Calculated properties

Within SevenNet-l3i5 (machine-learned potential), ordered Ga0.5Al0.5BP2 (Pmm2) is found to have an atomic volume of 16.5 Å³/atom.
CdZnSeTe (R3m) (+0.8% biaxial strain in the (0001) plane) was studied in DFT-PBE, where its atomic volume equals 29.7 Å³/atom.
Within DFT-PBEsol, S8Sn2VW (C2/m) is found to have an atomic volume of 21.7 Å³/atom.
ordered In0.625Ga0.375Se0.625S0.375 (Pm) was studied in PBE+D3, where its atomic volume equals 27.3 Å³/atom.
2H-AsIn (-2.4% biaxial strain in the (11-20) plane) was studied in GFN1-xTB (tight binding), where its atomic volume equals 27.3 Å³/atom. When unstrained AsIn (F-43m) is measured, the volume is 27.79 Å³/atom (diffraction).
Within revPBE, LiAgCS3 (Cc) is found to have an atomic volume of 20.6 Å³/atom.
Within DFT-PBE, Ge2Si2TiV (F222) is found to have an atomic volume of 14.4 Å³/atom.
Within DFT-PBE, tetragonal As2BaNi2 (I4/mmm) is found to have an atomic volume of 20.4 Å³/atom.
Within PET-OMAD-S (machine-learned potential), NTi (at 6 GPa) is found to have an atomic volume of 9.1 Å³/atom. In the lab, NTi (Fm-3m) at ambient pressure shows a volume of 9.49 Å³/atom (diffraction).
CaPbNb2O6 (Amm2) was studied in DFT-PBEsol, where its atomic volume equals 12.7 Å³/atom.
Within DFT-PBEsol, ordered Mg0.25Cd0.25Zn0.5O (P3m1) (-1% biaxial strain in the (11-20) plane) is found to have an atomic volume of 12.8 Å³/atom.
ordered Zr0.25Ti0.75O2 (Cm) (+3% uniaxial strain along [100]) was studied in PW91, where its atomic volume equals 12.5 Å³/atom.
LiMn4O8 (R-3m) was studied in PET-OMat-S (machine-learned potential), where its atomic volume equals 11.5 Å³/atom. Measurements on LiMn4O8 (P213) find a volume of 10.42 Å³/atom (293 K, diffraction).
Within DFT-r2SCAN, V3W4N7 (P3m1) is found to have an atomic volume of 9.5 Å³/atom.
Cu2Ir (I4/mmm) (-1.5% biaxial strain in the (110) plane) was studied in AM05, where its atomic volume equals 12.2 Å³/atom.
Within PET-MAD-S 1.6 (machine-learned potential), HfO4Si (R-3m) (+1.5% biaxial strain in the (0001) plane) is found to have an atomic volume of 23.2 Å³/atom. As measured, unstrained HfO4Si (I41/amd) has a volume of 10.73 Å³/atom (diffraction).
Al2AsGa2N3 (P3m1) (+1% uniaxial strain along [11-20]) was studied in DFT-PBE, where its atomic volume equals 13.7 Å³/atom.
Within DFT-PBEsol, InO3Sc (C2/m) is found to have an atomic volume of 12.6 Å³/atom.
AlBAs2 (R3m) (+3% uniaxial strain along [0001]) was studied in DFT-r2SCAN, where its atomic volume equals 18.6 Å³/atom.
Ru3Sn2 (R-3m) was studied in PET-OMat-S (machine-learned potential), where its atomic volume equals 18.0 Å³/atom.
Within PW91, CsInO6Ti2 (I-42m) (at 4 GPa) is found to have an atomic volume of 12.2 Å³/atom.
F11I2Sb2 (C2) was studied in rev-vdW-DF2, where its atomic volume equals 18.1 Å³/atom.
GeNbO8Zr2 (P-4m2) was studied in MACE-MPA-0 (machine-learned potential), where its atomic volume equals 11.3 Å³/atom.
Within DFT-PBE, O6RuSr2Ti (I4/m) (-3.6% biaxial strain in the (100) plane) is found to have an atomic volume of 11.8 Å³/atom.
Within MACE-MPA-0 (machine-learned potential), NPPb3 (Pm-3m) is found to have an atomic volume of 24.4 Å³/atom.
Within DFT-PBEsol, Co2Ni2SiGe (Pm) (+1.5% uniaxial strain along [001]) is found to have an atomic volume of 10.9 Å³/atom.
Within PET-OMAD-S (machine-learned potential), cubic Cl3CsHg (Pm-3m) is found to have an atomic volume of 29.2 Å³/atom. Measurements on Cl3CsHg (Pm-3m) find a volume of 32.20 Å³/atom (diffraction).
Within DFT-PBEsol, rock-salt CTa is found to have an atomic volume of 11.0 Å³/atom. As measured, it has a volume of 11.04 Å³/atom (diffraction).
Within PET-MAD-S 1.6 (machine-learned potential), BiGe2Sb3Te8 (R3m) is found to have an atomic volume of 30.3 Å³/atom.
Within DFT-PBEsol, ordered Al0.2Sc0.8N (I4/m) (+1.5% uniaxial strain along [001]) is found to have an atomic volume of 10.8 Å³/atom.
ordered Sn0.25Si1.75GeC (P3m1) was studied in PET-OMat-S (machine-learned potential), where its atomic volume equals 16.4 Å³/atom.
Within PBE+D3(BJ), HfTi2S5Se (P3m1) is found to have an atomic volume of 19.7 Å³/atom.